First-principles data

LiPt6Zn [P4/mmm] was studied in DFT-r2SCAN, where its volume equals 14.5 Å³/atom.
Within MACE-MPA-0 (machine-learned potential), GaSb (+3% equibiaxial strain in (001)) is found to have a volume of 30.6 Å³/atom.
Within MACE-MPA-0+D3(BJ) (machine-learned potential), ilmenite CdSnO3 [R-3] (+3% biaxial strain in the (10-10) plane) is found to have a volume of 13.7 Å³/atom.
Within DFT (LDA), cubic CdS [F-43m] (at 4 GPa) is found to have a volume of 22.9 Å³/atom. When CdS (F-43m) at ambient pressure is measured, the volume is 24.81 Å³/atom (diffraction).
Cd2SnMgO4 [P4mm] (at 2.5 GPa) was studied in DFT-r2SCAN, where its volume equals 13.8 Å³/atom.
TaCuAl10 [R-3] was studied in EAM (force field), where its volume equals 16.4 Å³/atom.
NaLaTi2S6 [P4/mmm] was studied in DFT-PBE, where its volume equals 21.4 Å³/atom.
Within PBE+U, CdNi2S2O10 [Fddd] is found to have a volume of 11.3 Å³/atom.
GaP (-1% equibiaxial strain in (001)) was studied in GFN1-xTB (tight binding), where its volume equals 22.3 Å³/atom. In experiments on unstrained GaP (F-43m), the volume is 20.24 Å³/atom (diffraction).
Hg4Sb [R-3m] (at 4.5 GPa) was studied in DFT-PBEsol, where its volume equals 22.4 Å³/atom.
Within DFT-r2SCAN, ordered Mg0.5Zn0.5O [P-4m2] (+1.5% equibiaxial strain in (001)) is found to have a volume of 11.9 Å³/atom.
Within rigid-ion Morse (force field), MnO [I-4m2] (remark: doubtful) is found to have a volume of 14.0 Å³/atom. When MnO (Fm-3m) is measured, the volume is 10.97 Å³/atom (diffraction).